Calculated properties

| Crystal | Symmetry | System | experiment | Theory | Result |
|---|---|---|---|---|---|
| Pb₂CoVO₆ | Pmm2 | - | - | RPBE | net magnetic moment 0.40 μB per atom |
| Ti6GaPb | P-6m2 | at 2 GPa | - | PET-MAD-S 1.6 (machine-learned potential) | volume 17.2 Å³ per atom |
| YFe₃ | R3̄m | -1% (0001) biaxial strain | unstrained YFe3 (R-3m): ordered moment 1.77 μB (polycrystal, for Fe, 2 K, mean over Fe sites) | DFT-PBEsol | density of states within about 0.4 eV of the Fermi level 1.043 states/eV per atom; spin polarisation near the Fermi level -11.63 %; largest spin moment on one atom 1.906 μB; energy relative to the unstrained cell 2.082 meV/atom; mean in-plane stress, positive in tension -2.286 GPa |
| orthorhombic Ba2SiO4 | Pnma | - | volume 15.84 Å³/atom (diffraction) | DFT-PBEsol | volume 15.6 Å³ per atom |
| SnGeSi2O8 | Pm | -1% biaxial strain in the (010) plane | - | DFT-PBE | lattice constant a 4.372 Å; lattice constant b 2.912 Å; lattice constant c 8.895 Å; density 5.507 g/cm³; mean distance to the nearest neighbour 1.843 Å; shortest distance from O to its first shell of neighbours 1.785 Å |
| ordered NaTa₀.₅Nb₀.₅O₃ | P4/m | - | - | DFT-r2SCAN | mean electron effective mass 0.45 electron masses |
| α-quartz SiO2 | P3221 | -1.2% uniaxial strain along [0001] | - | DFT-PBEsol | mean transverse strain 0.172 % |
| CsGaOS | Pmm2 | keeping the CsGaOSe lattice | - | DFT-PBEsol | calculated band gap 0.00 eV |
| Cs₂AgSbI₆ | P4/mmm | under 2 GPa pressure | - | PET-OMat-S (machine-learned potential) | volume 41.2 Å³ per atom |
| Al4NAs3 | Cmmm | - | - | GFN1-xTB (tight binding) | volume 15.0 Å³ per atom |
| CaF2 | Fm-3m | - | static permittivity 6.76 (at 100 kHz) | DFT-PBEsol | static dielectric constant 8.1 |
| Mn3Ni3Cd2C2 | P4mm | - | - | PET-OMat-S (machine-learned potential) | lowest optical phonon at the zone centre (negative if imaginary) 97.52 cm⁻¹ |
| hcp Mg | P6₃/mmc | +2% (0001) biaxial strain | unstrained Mg (P63/mmc): volume 23.24 Å³/atom (diffraction) | DFT-r2SCAN | volume 23.2 Å³ per atom |
| Ta₃VO₁₀ | Pm | - | - | DFT-PBEsol | lattice constant a 3.879 Å; lattice constant b 3.790 Å; lattice constant c 12.71 Å; density 6.695 g/cm³; mean distance to the nearest neighbour 1.858 Å; β of the conventional cell 90.22 ° |
| Pb₂CGe | R3m | - | - | DFT-PBEsol | density of states within about 0.2 eV of the Fermi level 0.254 states/eV per atom; mean Fermi velocity 5.690 10⁵ m/s |
| cuprite (Cu₂O) | - | +3% [111] uniaxial strain | unstrained Cu2O (Pn-3m): band gap 2.1 eV (direct) | HSEsol | calculated smallest direct gap 1.983 eV |